DFT results

Rb$_{2}$CdSnO$_{4}$ (I$\bar{4}$, #82) by r2SCAN meta-GGA => B$_{0}$ 45 GPa
Mg$_{2}$Ir$_{2}$Ge (Immm, #71) by r2SCAN meta-GGA => B$_{0}$ 132 GPa
ScHfRh$_{2}$ (I4/mmm, #139) by r2SCAN meta-GGA => B$_{0}$ 169 GPa
BiInS3 (Pnma) by r2SCAN+rVV10 => B$_{0}$ 44 GPa
LiY$_{2}$Ti$_{2}$O$_{5}$S$_{2}$ (Immm, #71) by r2SCAN meta-GGA => B$_{0}$ 137 GPa
Cd3MnTe4 (Pmm2) by r2SCAN+rVV10 => B$_{0}$ 43 GPa
Nb2CAs MAX phase (P63/mmc) by r2SCAN+rVV10 => B$_{0}$ 221 GPa [lab value: bulk modulus 224 GPa (295 K, synchrotron X-ray diffraction in a diamond anvil cell to 41 GPa)]
Na$_{2}$ZrSe$_{3}$ (C2/m, #12) by r2SCAN meta-GGA => B$_{0}$ 39 GPa